Calculated properties

MnIrO4 [P2/m] by rVV10 => net moment 0.4 μB per atom
Mn2Pt5Co [P3m1] by r²SCAN => net moment 1.4 μB per atom
SrCoPdO6 [P-31m], uniaxial strain ε = +1% along [0001] by HSE (remark: doubtful) => net moment 0.1 μB per atom
MnSn2 [I4/mcm], +2.4% strain along the [001] axis, no transverse cell relaxation by v2-sregTM => net moment 0.7 μB per atom
AuNiF6 [R-3] by r2SCAN+rVV10 => net moment 0.1 μB per atom
Mn2Ag [I4/mmm] by GGA-PBEsol (remark: not the ground state) => net moment 2.2 μB per atom
MgMn2Sn2O5 [Cm] by HSE (remark: not the ground state) => net moment 1.0 μB per atom
Fe2CuPdTe8 [C2/m] by PBEsol+SOC => net moment 0.1 μB per atom
GdCoPbSi2 [Aem2] by PBEsol+U => net moment 1.4 μB per atom
PdMn [P4/mmm] by MS2 => net moment 0.0 μB per atom
Fe2ZnSi [P4/mmm], uniaxial strain ε = +3% along [001] by GGA-PBEsol => net moment 0.3 μB per atom
Mn2Ir3Zn [P4/mmm] by GGA-PBEsol (remark: not the ground state) => net moment 0.2 μB per atom
ordered MnClBr0.5I0.5 [Cm], parallel magnetic moments by r2SCAN+rVV10 => net moment 1.7 μB per atom
Fe3S4 [R-3m], in the Bi3S4 lattice by rVV10+SOC => net moment 0.9 μB per atom [observed: unstrained Fe3S4 (Fd-3m): saturation moment per atom = 0.5343 μB (powder, 5 K, magnetometry)]
Ba2MnS3 [Pnma], in the Ba2ZnS3 lattice by HSE => net moment 0.8 μB per atom
MnNi6Ga [P4/mmm], -1.6% uniaxial strain along [001] by rMS-RPBEl => net moment 0.8 μB per atom
MnNi [P4/mmm], on the lattice of MnPd by rSCAN => net moment 0.0 μB per atom
ErTl3 [Pm-3m] by GGA-PBEsol => net moment 0.0 μB per atom
VNb2CN2 [P-3m1], in the TaNb2CN2 lattice by GGA-PBEsol => net moment 0.1 μB per atom
Cu4Ni2SiGeO10 [Cm], +2.25% uniaxial strain along [001], other dimensions held by HSE => net moment 0.4 μB per atom
Sc4Co2PdZn [R-3m], spins antiparallel between neighbouring (0001) planes by GGA-PBEsol => net moment 0.0 μB per atom
WV3S4Te4 [P-6m2] by r2SCAN+rVV10 => net moment 0.3 μB per atom
Fe3PtPdNi7 [Pmmm] by AM05 => net moment 1.2 μB per atom
Sc2CoVO6 [R3] by r2SCAN+rVV10 => net moment 0.4 μB per atom